Relaxed structures from a DFT study of Si on F's site in YF3 (Pnma)

They can include metastable forms and reference structures, such as a clean host or a free molecule. Learned potentials proposed many of the starting structures, and made any amorphous part.

A periodic cell (72 F and 24 Y atoms), relaxed in DD-RSH-CAM with forces of up to 0.12 eV/Å left:
96
Lattice="6.3732 -6.8609 4.3766 -6.3732 -6.8609 -4.3766 6.3732 0 -8.7532" pbc="T T T"
F 2.144 -6.42 -11.488
Y 2.334 -8.576 -10.68
F 1.032 -7.301 -9.295
F 3.012 -5.142 -9.164
Y 5.519 -8.574 -9.003
Y 5.521 -1.714 -9.008
Y 0.842 -5.142 -8.482
F 3.35 -8.573 -8.32
F 5.331 -10.733 -8.194
F -1.034 -6.421 -8.192
F 5.333 -6.417 -8.194
F 5.333 -3.873 -8.196
F 2.152 -10.73 -7.106
F 8.515 -10.73 -7.112
F 2.151 -6.413 -7.103
F 8.516 -6.419 -7.111
F 2.153 -3.856 -7.108
F 8.519 -3.87 -7.111
F 0.162 -8.574 -6.965
F 6.525 -8.576 -6.967
F 6.533 -1.713 -6.972
Y 4.027 -12.006 -6.809
Y 4.027 -5.146 -6.81
Y 2.343 -8.572 -6.29
Y 8.706 -8.575 -6.304
Y 2.343 -1.722 -6.294
F 6.207 -12.007 -6.141
F -0.166 -5.146 -6.139
F 6.208 -5.142 -6.143
F 4.219 -9.849 -6
F -2.157 -7.303 -6.009
F 4.218 -7.297 -5.999
F 4.228 -2.996 -6.001
F 4.224 -0.442 -6.002
F 1.031 -9.851 -4.917
F 7.402 -9.849 -4.923
F -5.345 -7.296 -4.921
F 1.03 -7.3 -4.914
F 7.402 -7.298 -4.921
F 1.03 -2.996 -4.913
F 7.406 -2.986 -4.92
F 3.024 -12.005 -4.774
F -3.35 -5.145 -4.778
F 3.024 -5.14 -4.771
F 9.39 -5.144 -4.786
Y -0.846 -8.574 -4.629
Y 5.527 -8.577 -4.619
Y 5.528 -1.716 -4.621
Y 0.84 -12.007 -4.108
Y 0.837 -5.146 -4.104
Y 7.216 -5.144 -4.106
F -3.032 -8.574 -3.962
F 3.342 -8.575 -3.954
F 9.725 -8.578 -3.951
F 3.34 -1.72 -3.959
F -1.039 -10.728 -3.818
F 5.341 -10.731 -3.815
F -1.044 -6.42 -3.818
F 5.338 -6.419 -3.817
F 11.706 -6.418 -3.816
F -1.043 -3.868 -3.818
F 5.341 -3.869 -3.812
F 2.149 -13.28 -2.728
F 2.146 -10.732 -2.726
F 2.149 -6.419 -2.726
F 8.526 -6.419 -2.731
F 2.148 -3.871 -2.724
F 0.154 -8.573 -2.591
F 6.527 -8.574 -2.579
F 0.151 -1.715 -2.591
Y 4.03 -12.006 -2.44
Y -2.353 -5.141 -2.443
Y 4.029 -5.145 -2.44
Y 2.338 -8.574 -1.914
Y 2.334 -1.715 -1.92
F -0.169 -12.005 -1.771
F -0.166 -5.145 -1.776
F 6.21 -5.146 -1.765
F 4.217 -9.852 -1.632
F -2.163 -9.849 -1.63
F -2.164 -7.299 -1.63
F 4.217 -7.299 -1.632
F -2.166 -2.988 -1.631
F 4.218 -2.987 -1.63
F 1.023 -9.85 -0.543
F 1.025 -7.3 -0.541
F 7.408 -7.304 -0.536
F 1.028 -2.988 -0.542
F 3.024 -5.144 -0.401
Y 5.529 -8.574 -0.258
Y 0.837 -12.003 0.264
Y 0.838 -5.143 0.263
F 3.336 -8.576 0.406
F 5.337 -6.42 0.556
Y 4.022 -5.146 1.932
F 4.21 -7.3 2.744

A periodic cell (71 F, 1 Si and 24 Y atoms, charge -5), relaxed in HSE06 with forces of up to 0.12 eV/Å left:
96
Lattice="6.3732 -6.8609 4.3766 -6.3732 -6.8609 -4.3766 6.3732 0 -8.7532" pbc="T T T"
F 2.201 -6.384 -11.465
Y 2.316 -8.542 -10.687
F 1.101 -7.395 -9.263
Y 5.513 -8.562 -9.069
Si 3.321 -3.835 -8.988
Y 5.382 -1.861 -8.978
Y 0.86 -4.845 -8.488
F 3.361 -8.661 -8.401
F 5.319 -10.719 -8.204
F 5.343 -6.379 -8.239
F -0.994 -6.457 -8.127
F 5.864 -3.803 -7.671
F 6.669 -8.326 -7.308
F 2.339 -6.559 -7.207
F 2.123 -10.708 -7.128
F 8.494 -6.361 -7.139
F 8.554 -3.843 -7.146
F 6.537 -1.549 -6.986
F 0.165 -8.62 -6.925
Y 4.021 -12.134 -6.822
Y 2.113 -2.144 -6.769
Y 4.142 -5.165 -6.71
Y 8.647 -8.737 -6.388
F 6.224 -12.221 -6.264
Y 2.46 -8.595 -6.316
F 1.989 -4.388 -6.264
F -0.267 -5.217 -6.165
F 4.185 -9.971 -6.015
F 4.365 -7.441 -6.014
F -2.125 -7.311 -5.953
F 6.272 -5.408 -5.961
F 4.175 -3.003 -5.887
F 4.326 -0.308 -5.839
F 6.819 -9.985 -5.686
F 1.151 -7.302 -4.999
F 7.396 -3.052 -4.993
F 1.077 -9.876 -4.912
F -5.252 -7.309 -4.854
F -3.35 -5.248 -4.864
F 2.972 -12.031 -4.754
F 7.514 -7.46 -4.821
F 1.032 -2.837 -4.767
Y -0.781 -8.586 -4.697
F 9.39 -5.153 -4.742
F 3.314 -5.35 -4.558
Y 5.519 -1.666 -4.646
Y 5.632 -8.714 -4.39
Y 0.981 -5.117 -4.303
Y 0.813 -12.056 -4.074
F -0.938 -4.055 -4.077
F -2.993 -8.581 -3.954
F 3.315 -8.602 -3.958
F 11.716 -6.36 -3.982
Y 7.224 -5.187 -4.047
F 5.122 -10.794 -3.843
F -1.051 -10.74 -3.805
F -0.885 -6.515 -3.831
F 5.39 -3.878 -3.772
F 5.441 -6.482 -3.709
F 3.515 -1.705 -3.723
F 9.976 -7.957 -3.608
F 2.092 -6.429 -2.759
F 2.202 -3.877 -2.773
F 2.147 -13.311 -2.691
F 2.123 -10.756 -2.738
F 0.138 -8.629 -2.678
F 8.39 -6.368 -2.602
Y 4.007 -12.071 -2.471
Y -2.279 -5.062 -2.542
F 0.245 -1.605 -2.525
Y 4.048 -5.176 -2.446
F 6.261 -8.431 -2.265
Y 2.315 -8.579 -1.951
F -0.084 -5.048 -1.869
Y 2.361 -1.721 -1.886
F -0.147 -12.065 -1.834
F -2.151 -9.879 -1.663
F -2.144 -7.279 -1.658
F 6.18 -5.098 -1.699
F 4.155 -9.871 -1.604
F 4.156 -7.262 -1.642
F 4.245 -3.042 -1.573
F 0.924 -9.895 -0.693
F 0.931 -7.241 -0.749
F 1.07 -3.019 -0.595
F 7.277 -7.223 -0.387
F 3.029 -5.131 -0.434
Y 5.455 -8.592 -0.107
F 3.038 -8.412 0.177
Y 0.858 -5.169 0.172
Y 0.819 -12.063 0.265
F 5.168 -6.424 0.581
F 2.189 -10.69 1.278
F 4.431 -9.481 1.793
Y 3.979 -5.171 1.973
F 4.108 -7.301 2.767

A periodic cell (71 F, 1 Si and 24 Y atoms, net moment 1 μB), relaxed in HSE06 with forces of up to 0.16 eV/Å left:
96
Lattice="6.3732 -6.8609 4.3766 -6.3732 -6.8609 -4.3766 6.3732 0 -8.7532" pbc="T T T"
F 2.035 -6.514 -11.605
Y 2.329 -8.606 -10.696
F 3.974 -3.07 -10.038
F 1.096 -7.261 -9.255
Si 3.477 -4.749 -9.278
Y 5.516 -8.565 -9.069
Y 5.516 -1.672 -8.955
F 3.358 -8.536 -8.384
Y 0.834 -5.102 -8.346
F 5.268 -10.704 -8.218
F 5.398 -6.451 -8.167
F -1.04 -6.427 -8.201
F 5.53 -3.781 -8.065
F 8.472 -6.431 -7.166
F 8.489 -3.865 -7.151
F 2.182 -10.704 -7.123
F 2.216 -6.402 -7.076
F 6.491 -8.611 -6.988
F 0.164 -8.561 -6.948
F 6.509 -1.638 -6.915
Y 4.031 -11.996 -6.785
F 2.019 -3.837 -6.814
Y 4.132 -5.112 -6.613
Y 8.626 -8.567 -6.394
Y 2.402 -8.564 -6.317
F 6.215 -11.973 -6.153
Y 2.353 -1.699 -6.209
F -2.169 -7.282 -6.052
F 6.296 -5.171 -6.079
F -0.205 -5.146 -6.138
F 4.251 -9.854 -6.002
F 4.272 -7.313 -5.978
F 4.262 -2.958 -5.957
F 4.246 -0.389 -5.958
F 1.075 -9.894 -4.956
F -3.49 -5.195 -4.955
F 7.44 -9.835 -4.89
F 1.173 -7.324 -4.937
F 7.44 -7.314 -4.909
F 7.438 -2.977 -4.908
F 9.382 -5.17 -4.804
F 1.022 -2.94 -4.756
F 3.038 -11.999 -4.743
Y -0.785 -8.646 -4.739
Y 5.551 -8.57 -4.603
F 3.078 -5.131 -4.645
Y 5.568 -1.687 -4.633
Y 0.792 -12.015 -4.095
Y 0.897 -5.128 -4.102
Y 7.238 -5.146 -4.08
F 3.363 -8.603 -3.967
F -3.02 -8.538 -4.021
F -0.859 -6.558 -3.987
F 3.33 -1.698 -3.968
F -1.069 -10.739 -3.867
F -1.104 -3.884 -3.873
F 5.317 -10.706 -3.828
F 9.776 -8.507 -3.77
F 5.352 -6.431 -3.809
F 11.647 -6.4 -3.832
F 5.358 -3.859 -3.821
Y -2.394 -5.441 -2.994
F 2.095 -13.311 -2.768
F 2.094 -10.73 -2.759
F 0.157 -8.614 -2.653
F 2.168 -6.44 -2.719
F 8.509 -6.4 -2.672
F 2.159 -3.867 -2.677
Y 3.978 -12.012 -2.55
F 6.512 -8.595 -2.533
F 0.021 -1.758 -2.541
Y 4.044 -5.15 -2.439
Y 2.33 -8.593 -1.969
F -0.059 -5.188 -1.949
Y 2.314 -1.706 -1.929
F -0.211 -12.005 -1.8
F -2.132 -7.381 -1.788
F 6.226 -5.138 -1.775
F -2.171 -9.894 -1.662
F 4.186 -9.888 -1.654
F 4.228 -7.315 -1.651
F 4.232 -2.988 -1.679
F 0.99 -9.857 -0.585
F 1.048 -7.328 -0.583
F 1.06 -2.952 -0.553
F 0.969 -0.406 -0.596
F 7.373 -7.277 -0.517
F 3.054 -5.15 -0.407
Y 5.505 -8.582 -0.268
Y 0.842 -5.147 0.14
Y 0.737 -11.975 0.264
F 3.338 -8.589 0.404
F 5.282 -6.44 0.553
F 2.166 -10.714 1.483
Y 3.974 -5.162 1.91
F 4.149 -7.362 2.741

A periodic cell (71 F, 1 Si and 24 Y atoms, charge -5), relaxed in DD-RSH-CAM with forces of up to 0.12 eV/Å left:
96
Lattice="6.3732 -6.8609 4.3766 -6.3732 -6.8609 -4.3766 6.3732 0 -8.7532" pbc="T T T"
F 2.195 -6.398 -11.501
Y 2.313 -8.554 -10.693
F 1.094 -7.424 -9.272
Y 5.509 -8.57 -9.094
Si 3.343 -3.871 -9.006
Y 5.38 -1.838 -8.932
Y 0.834 -4.811 -8.502
F 3.386 -8.654 -8.388
F 5.321 -10.733 -8.219
F 5.388 -6.402 -8.206
F -0.982 -6.441 -8.116
F 5.891 -3.841 -7.677
F 6.719 -8.378 -7.382
F 2.382 -6.583 -7.156
F 8.481 -6.339 -7.171
F 8.565 -3.839 -7.173
F 2.127 -10.702 -7.128
F 6.556 -1.574 -6.996
F 0.165 -8.614 -6.91
Y 4.022 -12.125 -6.804
Y 4.156 -5.187 -6.7
Y 2.113 -2.172 -6.745
Y 8.645 -8.731 -6.413
F 6.227 -12.167 -6.269
Y 2.468 -8.608 -6.302
F -0.258 -5.196 -6.174
F 2.026 -4.4 -6.23
F 4.167 -9.989 -6.013
F 4.385 -7.47 -5.978
F -2.133 -7.315 -5.957
F 10.444 -7.295 -5.954
F 6.22 -5.386 -5.895
F 4.198 -3.003 -5.877
F 4.383 -0.29 -5.822
F 6.799 -9.922 -5.648
F 1.147 -7.312 -4.995
F 7.397 -3.053 -4.996
F 1.067 -9.875 -4.911
F -5.286 -7.309 -4.876
F -3.345 -5.248 -4.863
F 7.494 -7.453 -4.841
F 9.378 -5.146 -4.752
F 1.011 -2.845 -4.792
F 2.962 -12.045 -4.746
Y -0.784 -8.594 -4.706
Y 5.527 -1.669 -4.619
F 3.345 -5.351 -4.544
Y 5.632 -8.688 -4.332
Y 0.991 -5.122 -4.314
Y 0.805 -12.047 -4.058
F -0.934 -4.065 -4.074
F -3.003 -8.572 -3.965
F 3.317 -8.607 -3.953
Y 7.233 -5.175 -4.029
F -0.889 -6.517 -3.859
F 11.719 -6.364 -3.943
F 5.102 -10.785 -3.844
F -1.051 -10.745 -3.794
F 5.46 -6.466 -3.673
F 5.409 -3.869 -3.738
F 3.53 -1.7 -3.706
F 9.993 -7.986 -3.544
F 2.103 -6.421 -2.774
F 2.209 -3.878 -2.792
F 2.157 -13.301 -2.681
F 2.139 -10.764 -2.742
F 0.139 -8.627 -2.702
F 8.417 -6.347 -2.609
Y -2.283 -5.088 -2.599
F 0.264 -1.62 -2.557
Y 4.014 -12.069 -2.467
Y 4.055 -5.172 -2.442
F 6.278 -8.384 -2.234
Y 2.306 -8.577 -1.961
F -0.092 -5.075 -1.908
Y 2.351 -1.72 -1.887
F -0.167 -12.073 -1.826
F -2.172 -9.875 -1.662
F -2.153 -7.291 -1.674
F 6.17 -5.097 -1.667
F 4.154 -9.857 -1.606
F 4.139 -7.263 -1.646
F 4.227 -3.034 -1.565
F 0.913 -7.245 -0.787
F 0.91 -9.902 -0.725
F 1.04 -3.014 -0.62
F 3.017 -5.128 -0.462
F 7.257 -7.208 -0.355
Y 5.447 -8.585 -0.104
F 3.002 -8.412 0.146
Y 0.863 -5.168 0.11
Y 0.807 -12.057 0.254
F 5.15 -6.427 0.602
F 2.178 -10.699 1.267
F 4.408 -9.439 1.734
Y 3.965 -5.17 1.974

A periodic cell (71 F, 1 Si and 24 Y atoms, net moment 1 μB), relaxed in DD-RSH-CAM with forces of up to 0.12 eV/Å left:
96
Lattice="6.3732 -6.8609 4.3766 -6.3732 -6.8609 -4.3766 6.3732 0 -8.7532" pbc="T T T"
F 2.048 -6.517 -11.624
Y 2.326 -8.608 -10.7
F 3.946 -3.039 -9.999
F 1.08 -7.272 -9.255
Si 3.488 -4.71 -9.298
Y 5.513 -8.564 -9.06
Y 5.511 -1.664 -8.934
F 3.371 -8.53 -8.373
Y 0.82 -5.098 -8.332
F 5.287 -10.71 -8.2
F -1.04 -6.425 -8.189
F 5.429 -6.445 -8.156
F 5.561 -3.78 -8.06
F 8.483 -6.426 -7.181
F 8.5 -3.869 -7.166
F 2.201 -10.708 -7.129
F 2.22 -6.395 -7.075
F 6.503 -8.605 -7.008
F 0.161 -8.566 -6.95
F 6.517 -1.64 -6.915
Y 4.044 -11.996 -6.769
F 2.008 -3.831 -6.81
Y 4.14 -5.115 -6.607
Y 8.617 -8.56 -6.394
Y 2.394 -8.562 -6.327
Y 2.346 -1.7 -6.202
F 6.196 -11.974 -6.12
F -0.208 -5.151 -6.15
F 4.238 -9.844 -5.99
F -2.19 -7.291 -6.049
F 4.261 -7.315 -5.966
F 6.277 -5.166 -6.047
F 4.254 -2.962 -5.945
F 4.237 -0.396 -5.943
F 1.065 -9.895 -4.97
F 1.167 -7.335 -4.952
F -3.485 -5.203 -4.958
F 7.407 -9.819 -4.897
F 7.423 -7.313 -4.919
F 7.432 -2.971 -4.913
F 9.368 -5.169 -4.82
F 1.007 -2.938 -4.763
F 3.038 -12.001 -4.739
Y -0.789 -8.652 -4.745
Y 5.541 -8.569 -4.588
F 3.086 -5.132 -4.648
Y 5.565 -1.685 -4.629
Y 0.796 -12.018 -4.105
Y 0.906 -5.131 -4.109
Y 7.248 -5.146 -4.073
F 3.369 -8.601 -3.958
F -3.012 -8.548 -4.015
F -0.85 -6.564 -4.003
F 3.331 -1.7 -3.967
F -1.055 -10.746 -3.859
F -1.096 -3.911 -3.89
F 5.314 -10.707 -3.81
F 5.361 -6.427 -3.797
F 11.668 -6.393 -3.808
F 5.371 -3.863 -3.812
F 9.789 -8.497 -3.738
Y -2.385 -5.467 -3.014
F 2.098 -13.305 -2.774
F 2.098 -10.739 -2.768
F 0.17 -8.616 -2.679
F 2.187 -6.437 -2.738
F 8.525 -6.389 -2.672
F 2.174 -3.869 -2.698
Y 3.973 -12.014 -2.551
F 0.033 -1.751 -2.557
F 6.51 -8.589 -2.529
Y 4.048 -5.151 -2.441
Y 2.319 -8.591 -1.984
F -0.024 -5.198 -1.981
Y 2.305 -1.709 -1.94
F -0.225 -12.006 -1.786
F -2.139 -7.397 -1.791
F 6.218 -5.14 -1.77
F 4.222 -2.988 -1.675
F -2.184 -9.895 -1.646
F 4.16 -9.881 -1.644
F 4.212 -7.322 -1.638
F 0.974 -9.852 -0.603
F 1.038 -7.333 -0.606
F 1.05 -2.948 -0.575
F 0.957 -0.413 -0.6
F 7.365 -7.28 -0.521
F 3.047 -5.148 -0.422
Y 5.498 -8.583 -0.265
Y 0.852 -5.147 0.119
Y 0.744 -11.973 0.254
F 3.357 -8.588 0.434
F 5.293 -6.433 0.561
F 2.169 -10.717 1.462
Y 3.978 -5.162 1.913
F 4.139 -7.36 2.763
